Computed values

PET-OMAD-S (machine-learned potential) gives monoclinic Si (silicon) [C2/m] a volume per atom of 20.8 A^3/atom. When Si (Fd-3m) is measured, the volume is 20.02 Å³/atom (300 K, diffraction).
rev-vdW-DF2 gives trigonal SnReS₃Se [P3m1] a crystallographic density D_x of 6.235 g/cc, a mean nearest-neighbour (NN) spacing of 2.511 angstrom, a cell length a of 3.567 angstrom, a c of 11.60 angstrom and an average Re-site bond length (6 nearest neighbors) of 2.488 angstrom.
HSE predicts that CuAl2O4 [Fd-3m] (on the lattice of CuGa2O4) has a theoretical band gap E_g of 0.00 eV.
GGA-PBEsol gives orthorhombic NbMnB₄ [Pmmm] (+3% [010] uniaxial strain) a density of states within about 0.4 eV of the Fermi energy of 0.418 states/eV per atom, a maximum spin magnetic moment on a single atom of 2.095 μB, an elastic strain energy of 8.756 meV/atom and an applied uniaxial stress (σ > 0 for tension) of 10.67 GPa.
r²SCAN gives HfZr3S8 [R-3m] a volume per atom of 19.5 A^3/atom.
r²SCAN predicts that Cr2Se3 [R-3] has a density of states within about 0.2 eV of the Fermi energy of 0.044 states/eV per atom and a maximum spin magnetic moment on a single atom of 2.925 μB. Measurements on it find an ordered moment of 2.6 μB (for Cr, 6.5 K, quoted from the magnetic structure study of Adachi et al.).
GGA-PBEsol gives monoclinic ordered MgGe₀.₅Si₀.₅N₂ [Pc] (at 5 GPa) a wavenumber of the lowest-lying optical phonon at the Brillouin zone centre (negative if imaginary) of 167.3 cm-1, an orientationally averaged electronic relative permittivity ε_r,∞ of 4.660 and a direction-averaged n(0) of 2.159.
rev-vdW-DF2 gives trigonal GeReS₂Se₂ [P3m1] a density of states within about 0.2 eV of the Fermi energy of 0.602 states/eV per atom, a near-E_F spin polarization of 53.20 % and a maximum spin magnetic moment on a single atom of 0.660 μB.
PBE+D3(BJ) predicts that WMoSe4 [Pmma] (-0.5% biaxial strain in the (001) plane) has a distance from Mo to its farthest first-shell neighbor of 2.533 angstrom and a strain component in the direction normal to (001) of 0.135 %.
GGA-PBE predicts that tetragonal ScZnTlC₂ [P4̄m2] (at 10 GPa) (remark: doubtful) has a density of states within about 0.2 eV of the Fermi energy of 0.119 states/eV per atom.
LDA gives hexagonal TaW₂N₃ [P6̄m2] ((0001) biaxial strain, ε = +1%) a density of states within about 0.2 eV of the Fermi energy of 0.407 states/eV per atom, an elastic strain energy of 4.196 meV/atom and a mean in-plane stress (negative in compression) of 6.912 GPa.
LDA predicts that hexagonal MoPtS₄ [P6̄m2] has a density of states within about 0.2 eV of the Fermi energy of 0.546 states/eV per atom.
PET-OMAD-S (machine-learned potential) gives rhombohedral TaCo₃ [R3̄m] ((0001) biaxial strain, ε = +2.4%) an elastic strain energy of 17.99 meV/atom and a mean in-plane stress (negative in compression) of 9.968 GPa.
LDA predicts that hcp Mg [P63/mmc] (+0.75% uniaxial strain along [11-20]) has a density of states within about 0.2 eV of the Fermi energy of 0.412 states/eV per atom, an elastic strain energy of -0.153 meV/atom and an applied uniaxial stress (σ > 0 for tension) of 0.010 GPa.
rVV10 predicts that hexagonal VZrS₂Te₂ [P6̄m2] has a crystallographic density D_x of 5.541 g/cc, a mean nearest-neighbour (NN) spacing of 2.709 angstrom, a cell length a of 3.401 angstrom, a c of 13.80 angstrom and an average V-site bond length (6 nearest neighbors) of 2.439 angstrom.
GGA-PBEsol gives tetragonal Y₂BiO₂ [I4/mmm] ((001) biaxial strain, ε = +1.5%) an elastic strain energy of 5.090 meV/atom and a mean in-plane stress (negative in compression) of 2.697 GPa.
GGA-PBE gives fcc iridium [Fm3̄m] (at 3 GPa) a density of states within about 0.2 eV of the Fermi energy of 0.960 states/eV per atom, an average electron speed at the Fermi level of 7.592 10⁵ m/s, a free-carrier plasma energy averaged over all directions of 10.45 eV and an orientationally averaged ρλ figure of merit of 3.729 10⁻¹⁶ Ω m². In the lab, Ir (Fm-3m) shows a product of resistivity and mean free path of 3.8 10⁻¹⁶ Ω m² (film, 295 K, by Fuchs' model, Fuchs-Sondheimer fit of resistivity against thickness).
GGA-PBEsol gives a 2D slab of WSeTe a wavenumber of the lowest-lying optical phonon at the Brillouin zone centre (negative if imaginary) of 139.7 cm-1.
GGA-PBE gives tetragonal YScN₂ [P4/mmm] a wavenumber of the lowest-lying optical phonon at the Brillouin zone centre (negative if imaginary) of -140.7 cm-1.
MACE-MPA-0 (machine-learned potential) gives tetragonal ZnAl₂O₄ (zinc aluminate) [I4/mmm] (remark: without LO-TO splitting) a highest Γ-point phonon frequency of 887 cm-1. Measurements on ZnAl2O4 (Fd-3m) find a highest zone-centre phonon of 758 cm⁻¹ (single crystal, Raman).
LDA predicts that monoclinic ordered NbW₀.₅Mo₀.₅ [P2/m] ((100) biaxial strain, ε = -3.6%) has a volume per atom of 15.6 A^3/atom.
r²SCAN predicts that YMn7O12 [Im-3] has a magnetic moment of 1.40 Bohr magnetons per atom.
SevenNet-0 (machine-learned potential) gives monoclinic LuInO₃ [C2/m] a volume per atom of 14.0 A^3/atom.
SevenNet-l3i5+D3(BJ) (machine-learned potential) gives rhombohedral ScIn₂AlO₆ [R3] (R3 configuration, 58% heteroatomic pairs) an energy per atom referenced to the R3-ordered phase with 42% unlike pairs of 4.775 meV/atom.